formula, space group, system, theory, remark, result, experimental value
MgY4Se7 (magnesium yttrium selenide), "Cm, #8", -, mBEEF, -, average electron effective mass 0.55 mₑ, -
InGaSSe2, "R3m, #160", -, PET-OMat-S+D3(BJ) (machine-learned potential), without LO-TO splitting, top zone-centre optical mode 389 cm^-1, -
LuSc2InN (lutetium scandium indium nitride), "P4/mmm, #123", -, r2SCAN+D3(BJ)-ATM, -, formation energy from the elements -1.27 eV atom⁻¹, -
In2Ga2S5Se, "C2, #5", [100] axis strained uniaxially by -4.5%, hybrid DFT (HSE06), -, computed E_gap 1.03 eV, -
Bi2O2Se, "I4/mmm, #139", -, DFT (r2SCAN), -, lowest zone-center optical phonon frequency (negative if imaginary) 20.44 cm^-1; Tr(κ_L)/3 at 300 K 1.812 W/m-K; lattice thermal conductivity perpendicular to the c axis at 300 K 2.200 W/m-K; lattice thermal conductivity in the c direction at 300 K 1.034 W/m-K; directionally averaged lattice thermal conductivity at 300 K without isotope scattering 1.817 W/m-K, "thermal conductivity 1 W/(m K) (polycrystal, 295 K, measured total), thermal conductivity 1.74 W/(m K) (single crystal, in the basal plane, 300 K, frequency-domain thermoreflectance), thermal conductivity 0.92 W/(m K) (single crystal, along c, 300 K, frequency-domain thermoreflectance)"
VSTe, "P3m1, #156", -, HSE06+D3(BJ), doubtful, lowest zone-center optical phonon frequency (negative if imaginary) 28.24 cm^-1, -
intermetallic HfVSn, "I4/mmm, #139", -, PET-MAD-S 1.6 (machine-learned potential), -, formation energy from the elements -0.24 eV atom⁻¹, -
Sr2PtZn, P4/mmm, -, DFT-PBEsol, -, mean atomic volume 25.7 Å^3/atom, -
RbIrF6 (rubidium iridium fluoride), "R-3m, #166", -, mTASK, -, magnetic moment 0.25 μB per atom, -
intermetallic ScZr2Zn6, "P6/mmm, #191", -, TM, doubtful: the cell isn't fully relaxed, mean atomic volume 16.6 Å^3/atom, -
Ti6N, P-31m, +1.5% biaxial strain in the (0001) plane, MS-PBEl, -, DOS within ~0.2 eV of E_F 0.759 states/eV per atom; strain energy E_s 5.957 meV/atom; mean in-plane stress σ_∥ (positive = tensile) 4.024 GPa, -
Si7C, "P-4m2, #115", "(110)-plane biaxial strain: -2.4%, cell clamped out of plane", GFN1-xTB (tight binding), -, DOS within ~0.2 eV of E_F 0.042 states/eV per atom; strain energy E_s 16.97 meV/atom; mean in-plane stress σ_∥ (positive = tensile) -6.337 GPa, -
LuOsSi3 (lutetium osmium silicide), "I4mm, #107", -, MACE-MPA-0 (machine-learned potential), -, C44 32.17 GPa; Poisson's ratio (Hill) 0.390; longitudinal wave velocity of the polycrystalline aggregate 4.400 km s⁻¹; shear sound speed (polycrystalline) 1.867 km s⁻¹; Debye characteristic temperature from elastic data 244.6 K, -
HfSn4S6Se4, "P3m1, #156", "(0001)-plane biaxial strain: +1.5%, cell clamped out of plane", PET-OMat-S+D3(BJ) (machine-learned potential), -, strain energy E_s 4.905 meV/atom; mean in-plane stress σ_∥ (positive = tensile) 2.137 GPa, -
BaRh2B2 (barium rhodium boride), "I4/mmm, #139", -, DFT-PBEsol, -, mean atomic volume 17.0 Å^3/atom, volume 17.24 Å³/atom (diffraction)
La3YIn4S12 (lanthanum yttrium indium sulfide), "Pm, #6", -, DFT (r2SCAN), -, lowest zone-center optical phonon frequency (negative if imaginary) 29.85 cm^-1; direction-averaged optical dielectric constant 7.345; zero-frequency electronic refractive index (directional average) 2.710, -
ZrS2, P63mc, -3% biaxial strain in the (0001) plane, HSE06+D3, without LO-TO splitting, top zone-centre optical mode 386 cm^-1, "unstrained ZrS2 (1T trigonal, P-3m1): highest zone-centre phonon 334 cm⁻¹ (300 K, micro-Raman spectroscopy)"
CaTl2SiSe4, "I-42m, #121", -, DFT-PBEsol, -, lowest zone-center optical phonon frequency (negative if imaginary) 26.00 cm^-1, -
RuAl7, P2/m, -, MACE-MPA-0 (machine-learned potential), -, formation energy from the elements -0.17 eV atom⁻¹, -
YNb2Ge2 (yttrium niobium germanide), "I4/mmm, #139", -, DFT (r2SCAN), doubtful, Drude plasma energy ħω_p along the c axis 2.364 eV, -
CsPbSbBr6, "P312, #149", -, DFT-PBEsol, -, K_0 10 GPa, -
intermetallic Ti4IrAg, "P4/mmm, #123", P = 2 GPa, hybrid DFT (HSE06), -, DOS within ~0.2 eV of E_F 0.341 states/eV per atom, -
Ga2BP3, "Cmc21, #36", -, DFT (r2SCAN), -, computed E_gap 1.42 eV, -
K3TaSeTe3, R3m, -, DFT (r2SCAN), -, mean atomic volume 38.1 Å^3/atom, -